First-principles data

r²SCAN run on Ti3Co2Au3 (P4/mmm) finished: formation energy per atom = -0.32 eV atom⁻¹
r²SCAN run on PaInRa₂O₆ (P4/mmm, #123), (101) surface finished: surface energy = 1.18 J/m2
r2SCAN+rVV10 run on GeSeS (I41/acd) finished: ρ = 3.94 g/cm^3, energy relative to competing phases = 4 meV per atom, crystal binding energy relative to isolated atoms = 3.63 eV atom⁻¹ [experiment: GeSeS (α): density = 4 g/cm³]
r²SCAN run on HgCs₂ (P3̄m1, #164) finished: ρ = 3.44 g/cm^3, energy relative to competing phases = 53 meV per atom, crystal binding energy relative to isolated atoms = 0.72 eV atom⁻¹, electronic DOS g(E_F) = 0.57 per eV per atom
r2SCAN+U+rVV10 run on Ni(NO₃)₂·2H₂O (P2₁/c, #14), (111̄) surface finished: surface energy = 0.35 J/m2
HSE run on TaRhO₄ (I4₁md, #109) finished: calculated direct band gap = 2.77 eV, calculated band gap including spin-orbit coupling = 2.73 eV
r2SCAN+rVV10 run on Sc3Te4 (R-3m), (0001) surface finished: work function φ = 4.92 eV
r²SCAN run on strontium fluoroberyllate (SrBeF₄) (Pnma, #62), (210) surface finished: ionization energy = 9.09 eV
r²SCAN run on Al₁₉Zn₂₀As₁₈P₃S₂₀ (Cm, #8), (001) surface (remark: may be polar) finished: surface energy = 0.85 J/m2
GGA-PBEsol run on Cs2LaNdSe4 (P2/m) finished: Hubbard-I f-to-conduction-band excitation energy = 6.2 eV
r²SCAN run on Pt₂Ca₂O₇ (Fd3̄m, #227), (111) surface finished: surface energy = 1.30 J/m2
r²SCAN run on Y₂Sr₂O₅ (Cmcm, #63) finished: net magnetic moment μ = 0.00 μB per atom
HSE run on Be₂Cd₅O₇ (Cc, #9) finished: calculated direct band gap = 2.12 eV
GGA-PBEsol run on Ga₂In₂Ti₇B₈ (Pmn2₁, #31), (010) surface finished: work function φ = 4.38 eV
r²SCAN run on SiC (P-3m1), no spin finished: cell volume per atom = 10.4 A^3/atom [experiment: SiC (R3m): volume = 10.33 Å³/atom (diffraction)]
r2SCAN+rVV10 run on CuKSe (P6₃/mmc, #194) finished: ρ = 4.27 g/cm^3, energy relative to competing phases = 11 meV per atom, crystal binding energy relative to isolated atoms = 3.39 eV atom⁻¹